Calculations on MoSe2 (space group #160) with HSE06+D3 yield a cell volume per atom of 18.8 A^3/atom.
With HSEsol, we obtain for calcium ferrite-type Al2MgO4 (space group #62) a calculated bandgap of 7.32 eV.
Calculations on RhIrC4N4 (space group #87) with r²SCAN+rVV10 yield a ρ_calc of 4.62 g/cm^3, a ΔE vs. competing phases of 346 meV atom⁻¹, a cohesive energy of 6.02 eV/atom and a Fermi-level density of states of 0.31 per eV per atom.
Calculations on the (211) surface plane of Lu4Ge3 (space group #220) with r²SCAN yield a surface energy γ of 1.45 J/m2.
With r²SCAN, we obtain for NaY11C6 (space group R-3m) an E_f of -0.33 eV/atom.
Calculations on Pt3Np (space group #194) with GGA-PBEsol yield a shear elastic modulus of 39 GPa and an elastic modulus (E) of 109 GPa.
With r²SCAN+rVV10, we obtain for the (101) surface plane of MoAs2Se (space group #2) a surface energy γ of 0.67 J/m2.
Calculations on chalcopyrite BeSiN2 (space group #122) with HSE06 yield a calculated bandgap of 4.87 eV.
With HSE06, we obtain for Cd5Te4S (space group R3m) a calculated minimum vertical gap between the valence and conduction bands of 1.13 eV and a calculated band gap including spin-orbit coupling of 0.83 eV.
With r²SCAN+rVV10, we obtain for BeF2 (space group #166) a magnetic moment per atom of 0.00 μB per atom.
Calculations on the (110) surface plane of WZr15N16 (space group #65) with r²SCAN yield a work function Φ of 2.14 eV.
Calculations on CuSc2SbTe2 (space group P2/m) with r²SCAN+rVV10 yield a cell volume per atom of 25.1 A^3/atom.
Calculations on Hf16PdMg15N32 (space group #119) with r²SCAN yield a ρ_calc of 8.73 g/cm^3, a ΔE vs. competing phases of 25 meV atom⁻¹ and a cohesive energy of 6.07 eV/atom.
With r²SCAN, we obtain for LiFe2Ir4Ga (space group P4/mmm) a B_0 of 230 GPa.
With HSE06+D3, we obtain for BiCuMg (space group #216) an E_f of -0.21 eV/atom.
Calculations on Sr4SiTeSe (space group #24) with HSE06 yield a calculated minimum vertical gap between the valence and conduction bands of 1.35 eV and a calculated band gap including spin-orbit coupling of 1.34 eV.
Calculations on Nb3HfN6 (space group #11) with r²SCAN yield an E_f of -1.27 eV/atom.
Calculations on SnSi2S5 (space group P41212) with r²SCAN+rVV10 yield a weighted surface energy γ̄ (Wulff shape) of 0.29 J/m2, a proportion of the equilibrium particle surface occupied by the dominant facet type of 90 %, a flatness of the equilibrium crystal shape of 1.19, an elongation of the crystal's equilibrium form of 1 and an E_form (5 nm NP) of -0.622 eV/atom.
With GGA-PBEsol, we obtain for Zr7C2N6 (space group #212) a shear elastic modulus of 157 GPa and an elastic modulus (E) of 382 GPa.
With r²SCAN, we obtain for Zr2As2O9 (space group #63) a r2SCAN electronic dielectric constant of 3.60.
With r²SCAN, we obtain for BeIr2Si (space group #225) a B_0 of 296 GPa.
Calculations on Zr6RbO12 (space group #148) with r²SCAN yield an E_f of -3.40 eV/atom.
With r²SCAN, we obtain for the (0001) surface plane of CaSrBaTeO6 (space group #146) a surface energy γ of 1.20 J/m2.
With r²SCAN+rVV10, we obtain for Zn2O3H3Cl (space group #62) a magnetic moment per atom of 0.00 μB per atom.
Calculations on V2O5 (space group #85) with HSE06 yield a calculated minimum vertical gap between the valence and conduction bands of 2.70 eV. As measured, V2O5 (Pmmn) has a smallest direct gap of 2.3 eV (powder, diffuse reflectance).
With HSE06, we obtain for CaAc2ZrTe6 (space group P21/c) a calculated minimum vertical gap between the valence and conduction bands of 1.29 eV.
With r²SCAN+rVV10, we obtain for the (103) surface of Ce2BiO6 (space group I4/mmm) a work function Φ of 5.94 eV.
With r²SCAN, we obtain for the (121) surface plane of chrysoberyl-type Cr2BeO4 an ionisation energy of 5.29 eV.
Calculations on MoBe2 (space group Fd-3m) with GGA-PBEsol yield a ρ_calc of 6.18 g/cm^3, a ΔE vs. competing phases of -102 meV atom⁻¹ and a Fermi-level density of states of 0.18 per eV per atom. Measurements on MoBe2 (P63/mmc) find a density of 6.058 g/cm³ (X-ray density).
Calculations on La24BaAs23 (space group #139) with r²SCAN+rVV10 yield a cell volume per atom of 26.3 A^3/atom.
With r²SCAN, we obtain for Li2Ni2Ga3 (space group C2/m) a ρ_calc of 6.19 g/cm^3, a ΔE vs. competing phases of 105 meV atom⁻¹, a cohesive energy of 3.29 eV/atom and a Fermi-level density of states of 0.28 per eV per atom.
Calculations on Ga2Lu2SrOS6 (space group #149) with an estimate of Ce³⁺'s light (r²SCAN+U ΔSCF and a learned potential's force constants, scaled to measurement) (remark: in a strongly distorted host) yield an estimated E_em (Ce³⁺, 5d→4f) of 2.00 eV.